When Mn<sub>2</sub>ZnS<sub>3</sub> (space group Immm) (under uniaxial strain of +4.5% in the [001] direction) is calculated with DFT-PBEsol (remark: not the ground state), the net spin moment is 1.46 μB/atom.
When rock-salt holmium monophosphide is calculated with DFT (LDA) (remark: not the ground state; doubtful: the cells may be in different spin or electronic states, so their differences needn't come from the stated change), the net spin moment is 1.99 μB/atom.
When Mn3AlC (space group Pm-3m) is calculated with RPBE, the net spin moment is 0.79 μB/atom. Measurements on it find a saturation moment per atom of 0.726 μB (powder, 77 K, Faraday balance).
When Cu<sub>2</sub>NiTi<sub>3</sub>S<sub>8</sub> (space group R-3m) (+1.6% biaxial (0001) strain at constant perpendicular cell length) is calculated with DFT-PBE, the net spin moment is 0.12 μB/atom.
We ran PBE+rVV10L on NiAs-type chromium monoantimonide and found that its net spin moment is 1.41 μB/atom.
We ran LAK on VTaO<sub>4</sub> (space group I4<sub>1</sub>md) and found that its net spin moment is 0.33 μB/atom.
We ran DFT-PBE on CeB6 (space group Pm-3m) (-0.5% uniaxial strain along [111]) and found that its net spin moment is 0.11 μB/atom.
When ScBiFe<sub>2</sub>O<sub>6</sub> (space group P4/mmm) is calculated with DFT-PBEsol, the net spin moment is 0.51 μB/atom.